First-principles data

| Crystal | Symmetry | Case | measured | Method | Remark | Result |
|---|---|---|---|---|---|---|
| Cu$_{2}$Mg$_{3}$(AsO$_{4}$)$_{4}$ | P1, No. 1 | - | - | Boltzmann equation in r2SCAN+U | - | relative contribution of phonon coherences to the lattice thermal conductivity at 300 K (BTE, r2SCAN+U) 15.55 %; ratio of κ$_{ph}$ along the most conductive direction to that along the least conductive (300 K, Boltzmann equation, r²SCAN+U) 1.93; smallest principal value of the lattice thermal conductivity tensor at 300 K from the Boltzmann transport equation with r²SCAN+U 2.07 W/m·K; average phonon linewidth-to-frequency ratio at 300 K from the Boltzmann transport equation with r2SCAN+U 2.33 %; directionally averaged κ$_{L}$ at 300 K (BTE, r2SCAN+U) 3.00 W/m·K |
| KBa4O5 | Immm | - | - | r2SCAN+rVV10 | - | shear modulus 24 GPa; Young's modulus (Y) 63 GPa |
| SrS3 | Aea2 | (010) surface | - | r2SCAN+rVV10 | - | ionization energy 5.0 eV |
| HoNiCu4 | Cmmm | (100) surface, no spin | - | DFT-r2SCAN | - | E$_{surf}$ 1.7 J m⁻² |
| HgInAsSe | R3m | temperature: 300, mass of: Hg, mass: 114.8 | - | Boltzmann equation in r2SCAN, with Hg's mass set to 114.8 | without scattering by electrons | r2SCAN lattice thermal conductivity κ$_{lat}$ in the b direction at 300 K from the Boltzmann transport equation with one element's mass altered 2.12 W/m·K; c-axis lattice thermal conductivity at 300 K from the Boltzmann transport equation in r2SCAN with the atomic mass of one element altered 1.71 W/m·K |
| Pd$_{4}$Al$_{3}$Ge | R3, No. 146 | start: PBEsol | - | G0W0 from PBEsol | - | PBEsol+G0W0 quasiparticle lifetime of electrons 2 eV above the Fermi level 11.3 fs; electron inelastic mean free path at 2 eV (G0W0 on top of PBEsol) 5.7 nm; inelastic lifetime τ of 2 eV holes from PBEsol-based G0W0 12.7 fs; PBEsol+G₀W₀ inelastic mean free path (IMFP) of 2 eV holes 3.99 nm; electron inelastic mean free path at 5 eV (G0W0 on top of PBEsol) 2.2 nm |
| BaPd$_{3}$Au$_{2}$ | P6/mmm, No. 191 | - | - | DFT-r2SCAN | - | spin polarization P of the electric current (P < 0 for minority spin) 0.00 %; lowest intraband plasma frequency over all polarization directions 2.88 eV; plasma frequency maximized over polarization directions 4.94 eV; bulk resistivity times mean free path, ρ$_{0λ}$ 21.4 10⁻¹⁶ Ω m²; resistivity × electron MFP, best axis 14.4 10⁻¹⁶ Ω m²; ρ$_{0λ}$ along the worst transport axis 28.2 10⁻¹⁶ Ω m² |
| Pt$_{3}$CuZn$_{4}$ | I4/mmm, No. 139 | - | - | DFT-r2SCAN | - | magnetization M 0.0 μB/atom |
| HfTa3C4 | Pm-3m | - | - | the bands' velocities (r2SCAN, with PBEsol's spin-orbit correction) | - | unscreened plasma frequency ω$_{p}$ from the r²SCAN functional 7.31 eV |
| Zn$_{2}$Ge$_{2}$SbAs$_{3}$ | C2, No. 5 | - | - | DFT-HSE06 | - | magnetization M 0.0 μB/atom |
| Li$_{2}$CN$_{2}$ (lithium cyanamide) | I4/mmm, No. 139 | (100) facet | - | DFT-r2SCAN | - | E$_{surf}$ 0.4 J m⁻² |
| Ba$_{2}$BiNbO$_{6}$ | R-3, No. 148 | - | Ba2BiNbO6 (double perovskite, R-3): smallest direct gap = 3.24 eV (film, UV-vis transmission and reflection) | DFT-HSE06 | - | calculated direct band gap 3.14 eV |
| NiGeF$_{6}$ | R-3, No. 148 | - | - | r2SCAN, quasi-harmonic to first order | - | direction-averaged linear expansion coefficient α$_{L}$(300 K) computed with the r2SCAN functional 20.2 10⁻⁶/K; r2SCAN-calculated mean Grüneisen constant at 300 K 0.73; α$_{V}$ B$_{T}$ (300 K, r²SCAN) 2.08 MPa/K; linear thermal expansion coefficient along the a axis at 300 K (r2SCAN) 28.1 10⁻⁶/K; r2SCAN lattice thermal expansion coefficient (1/b)(db/dT) at 300 K 28.1 10⁻⁶/K; coefficient of linear thermal expansion parallel to c at 300 K from DFT with the r2SCAN functional 4.3 10⁻⁶/K |
| chalcopyrite copper aluminum ditelluride | - | - | density = 5.47 g/cm³ (chalcopyrite, 298 K) | r2SCAN+rVV10 | - | calculated density 5.31 g/cc; E$_{compound}$ − E$_{competing}$ phases -32 meV per atom; cohesive energy (E$_{coh}$) 3.62 eV atom⁻¹ |
| SrV2(AsO4)2F2 | P1 | - | - | r2SCAN+U | - | volume 13 Å³ per atom |
| CuNiF$_{6}$ | R-3, No. 148 | - | - | DFT-HSE06 | - | calculated direct band gap 1.66 eV |
| SrGaGe | P6$_{3}$/mmc, No. 194 | - | - | DFT-PBEsol | - | square-wire resistivity ρ (w = 8 nm, T = 300 K) 100.6 μΩ cm |
| GaAl$_{3}$O$_{6}$ | R-3, No. 148 | - | - | DFT-HSE06 | - | frequency of the highest optical mode at Γ calculated with the HSE06 hybrid functional, neglecting LO–TO splitting 825 cm-1; IR intensity of the strongest mode (HSE06) 3212 km/mol per formula unit; total IR intensity per unit volume (HSE06) 92.16 km/mol per Å³; HSE06 intensity of the strongest IR band as a share of the total IR intensity 40 %; wavenumber of the most intense infrared band calculated with HSE06 552 cm-1 |
| Sc$_{4}$Sb$_{3}$Te | Pm-3m, No. 221 | - | - | r2SCAN+rVV10, quasi-harmonic to first order | - | orientationally averaged coefficient of linear thermal expansion α at 300 K from r2SCAN with van der Waals interactions 11.07 10⁻⁶/K; mean α$_{L}$ (r²SCAN, 300–1000 K) 11.6 10⁻⁶/K; r2SCAN-calculated mean Grüneisen constant at 300 K 1.50; α$_{V}$ B$_{T}$ (300 K, r²SCAN) 2.37 MPa/K |
| TeI3Cl | Pmn21 | - | - | optB86b-vdW | - | calculated density 4.64 g/cc; E$_{compound}$ − E$_{competing}$ phases 46 meV per atom |
| Lu$_{2}$UO$_{6}$ | P321, No. 150 | temperature: 900, carriers: electrons, doping: 19 | - | DFT-r2SCAN | - | second-best-axis μ$_{n}$ at 900 K computed with AMSET 0.0 cm²/Vs; polar optical phonon (POP) fraction of intrinsic electron scattering at 900 K 14 %; 1/τ$_{POP}$ (electrons, pure crystal, 900 K) 8.9 per ps; electron mobility at n = 10¹⁹ cm⁻³ and 900 K (AMSET) 0.0 cm²/Vs; electrical conductivity at an electron concentration of 10¹⁹ cm⁻³ and 900 K (AMSET) 0.00 S/cm; peak n-type thermoelectric power factor S²σ at 900 K along the most favorable axis, from AMSET 1.0 μW/(cm K²) |
| ThNbC$_{2}$ | Pnma, No. 62 | - | - | anisotropic Eliashberg theory in PBEsol | - | T$_{c}$ obtained by solving the anisotropic Eliashberg equations 0.4 K |
| K$_{3}$In$_{4}$Bi$_{4}$ | C2/m, No. 12 | - | - | DFT-r2SCAN | - | r2SCAN resistivity of a square wire of width 8 nm at 300 K 175.8 μΩ cm |
| Sc$_{3}$GaS$_{6}$ | R3, No. 146 | - | - | DFT-r2SCAN | - | volume 20 Å³ per atom |